* CdHgPF (P-6m2): PBE+D3(BJ) volume 21 Å³ per atom
* Cs2NaScCl6 (P4/mmm), at 8 GPa: DFT (r2SCAN) volume 24 Å³ per atom
* SrFe3Ni6As5 (P6_3/mmc): DFT-PBE volume 14 Å³ per atom
* cubic BaTiO3 (Pm-3m), +1.6% biaxial strain in the (001) plane: DFT-PBEsol volume 13 Å³ per atom [observed: unstrained BaTiO3 (Pm-3m): volume = 12.87 Å³/atom (diffraction)]
* Ir2Au2Ga3Al3 (Pm), under uniaxial strain of -1.6% in the [001] direction: PET-MAD-S 1.6 (machine-learned potential) volume 16 Å³ per atom
* Zr3NbMo2N6 (Cm), +1% (010) biaxial strain: DFT (r2SCAN) volume 12 Å³ per atom
* Cd2Mn2SeTe3 (P3m1): SevenNet-l3i5 (machine-learned potential) volume 25 Å³ per atom
* Zn2SeTe (R3m), under uniaxial strain of +2% in the [0001] direction: DFT (r2SCAN) volume 26 Å³ per atom
* In4Ga2P3As3 (Cm), -2% uniaxial strain along [001]: PET-OMat-S (machine-learned potential) volume 26 Å³ per atom
* fcc Ta: EAM (force field) volume 19 Å³ per atom [observed: Ta (P-421m): volume = 18.41 Å³/atom (diffraction)]
* Ba3Zr2SnO9 (P4/mmm), at 3 GPa: DFT-PBEsol volume 14 Å³ per atom
* GaAlSb2 (F-43m): DFT-PBEsol volume 29 Å³ per atom
* Nb2Mo3 (C2/m), -1% uniaxial strain along [100]: DFT-PBEsol volume 16 Å³ per atom
* hexagonal FeTe (P63/mmc), +1% uniaxial strain along [0001]: DFT (LDA) (remark: doubtful) volume 18 Å³ per atom [observed: unstrained FeTe (P63/mmc): volume = 17.67 Å³/atom (diffraction)]
* YAl5N6 (P-3m1): DFT (r2SCAN) volume 9 Å³ per atom
* GaAlP2 (P3m1): MS2 volume 20 Å³ per atom